compound, symmetry, case, functional, result, experimental value
rock-salt PbTe, -, -, PET-OMat-S (machine-learned potential), V/N 35.5 Å3/atom, volume = 33.60 Å³/atom (diffraction)
HfSe2, "P-3m1, #164", at 2 GPa, PBE+D3(BJ), V/N 23.1 Å3/atom, -
TaRbO3, "R3m, #160", -, LDA, E_form -2.95 eV per atom, -
Ti2WHfO8, "Cm, #8", +1.5% uniaxial strain along [010], PBE, computed bandgap 0.00 eV, -